{"compound": "BaZn4Ge2Si", "space_group": "P4/mmm", "method": "SevenNet-l3i5 (machine-learned potential)", "remark": "without LO-TO splitting", "top zone-centre optical mode [cm⁻¹]": 213}
{"compound": "ReMn₂Ga", "space_group": "Fm3̄m", "method": "hybrid DFT (HSE06)", "remark": "doubtful: the cells may be in different spin or electronic states, so their differences needn't come from the stated change; without LO-TO splitting", "top zone-centre optical mode [cm⁻¹]": 335}
{"compound": "Rh₂ZnGe", "space_group": "P4/mmm", "method": "DFT-PBEsol", "remark": "without LO-TO splitting", "top zone-centre optical mode [cm⁻¹]": 235}
{"compound": "Mg₂CdCuS₄", "space_group": "R3m", "method": "PET-MAD-S 1.6 (machine-learned potential)", "remark": "without LO-TO splitting", "top zone-centre optical mode [cm⁻¹]": 357}
{"compound": "Ga₄BAs₅", "space_group": "R3m", "method": "GFN1-xTB (tight binding)", "remark": "without LO-TO splitting", "top zone-centre optical mode [cm⁻¹]": 586}
{"compound": "Al₅N₄As", "space_group": "Imm2", "method": "PET-OMat-S (machine-learned potential)", "remark": "without LO-TO splitting", "top zone-centre optical mode [cm⁻¹]": 713}
{"compound": "Cd₄ZnSeTe₄", "space_group": "I4̄m2", "method": "PET-MAD-S 1.6 (machine-learned potential)", "remark": "without LO-TO splitting", "top zone-centre optical mode [cm⁻¹]": 185}
{"compound": "Na₂Ga₂O₂SSe", "space_group": "Pm", "system": "-2% biaxial strain in the (001) plane", "method": "DFT-PBEsol", "remark": "without LO-TO splitting", "top zone-centre optical mode [cm⁻¹]": 700}
{"compound": "ScNbO₄", "space_group": "Cmc2₁", "system": "+2.4% biaxial strain in the (001) plane, other dimensions held", "method": "DFT (r2SCAN)", "remark": "without LO-TO splitting", "top zone-centre optical mode [cm⁻¹]": 934}
{"compound": "Cs₂ZnGeCl₆", "space_group": "Fm3̄m", "method": "DFT-PBEsol", "remark": "without LO-TO splitting", "top zone-centre optical mode [cm⁻¹]": 267}
{"compound": "Mo₃Rh₂Cu₃", "space_group": "Amm2", "method": "PET-MAD-S 1.6 (machine-learned potential)", "remark": "doubtful: it relaxed to a cell whose proportions differ from the given one's by over 8%; without LO-TO splitting", "top zone-centre optical mode [cm⁻¹]": 234}
{"compound": "TaNb₃C₂As₂", "space_group": "P3m1", "system": "on the lattice of TaNb3C2P2", "method": "PET-OMat-S (machine-learned potential)", "remark": "without LO-TO splitting", "top zone-centre optical mode [cm⁻¹]": 645}
{"compound": "alpha-FeSi₂", "system": "+2% uniaxial strain along [001]", "method": "DFT-PBEsol", "remark": "without LO-TO splitting", "top zone-centre optical mode [cm⁻¹]": 518}
{"compound": "TiMoC₂", "space_group": "R3m", "method": "hybrid DFT (HSE06)", "remark": "without LO-TO splitting", "top zone-centre optical mode [cm⁻¹]": 766}
{"compound": "BaLaNO", "space_group": "R3m", "method": "DFT-PBEsol", "remark": "doubtful: the cell's symmetry or starting geometry may have kept it from a lower structure; without LO-TO splitting", "top zone-centre optical mode [cm⁻¹]": 443}
{"compound": "Ti₄InSiC₂", "space_group": "P6̄m2", "method": "PET-OMat-S (machine-learned potential)", "remark": "without LO-TO splitting", "top zone-centre optical mode [cm⁻¹]": 626}
{"compound": "W2IrPt", "space_group": "P4/mmm", "method": "DFT (LDA)", "remark": "without LO-TO splitting", "top zone-centre optical mode [cm⁻¹]": 188}
{"compound": "Li₃AgCl₄", "space_group": "R3m", "method": "hybrid DFT (HSE06)", "remark": "without LO-TO splitting", "top zone-centre optical mode [cm⁻¹]": 408}
{"compound": "Ti₂GeO", "space_group": "R3m", "method": "hybrid DFT (HSE06)", "remark": "without LO-TO splitting", "top zone-centre optical mode [cm⁻¹]": 493}
{"compound": "Cu₂SiS₃", "space_group": "Cmc2₁", "system": "-3% biaxial strain in the (001) plane", "method": "hybrid DFT (HSE06)", "remark": "without LO-TO splitting", "top zone-centre optical mode [cm⁻¹]": 596}
{"compound": "Rh3Si", "space_group": "P4/mmm", "method": "DFT-PBEsol", "remark": "without LO-TO splitting", "top zone-centre optical mode [cm⁻¹]": 373}
{"compound": "Al₂PAs", "space_group": "R3̄m", "system": "+2.4% biaxial strain in the (0001) plane", "method": "PET-OMat-S (machine-learned potential)", "remark": "without LO-TO splitting", "top zone-centre optical mode [cm⁻¹]": 312}
{"compound": "Ba2N", "space_group": "P4/nmm", "method": "hybrid DFT (HSE06)", "remark": "without LO-TO splitting", "top zone-centre optical mode [cm⁻¹]": 503}
{"compound": "rhombohedral Bi₂Se₃", "system": "+2.4% uniaxial strain along [11-20], other dimensions held", "method": "r2SCAN+D3(BJ)", "remark": "without LO-TO splitting", "top zone-centre optical mode [cm⁻¹]": 178, "measured": "unstrained Bi2Se3 (rhombohedral alpha, R-3m): highest zone-centre phonon = 172 cm⁻¹ (single crystal, Raman spectroscopy)"}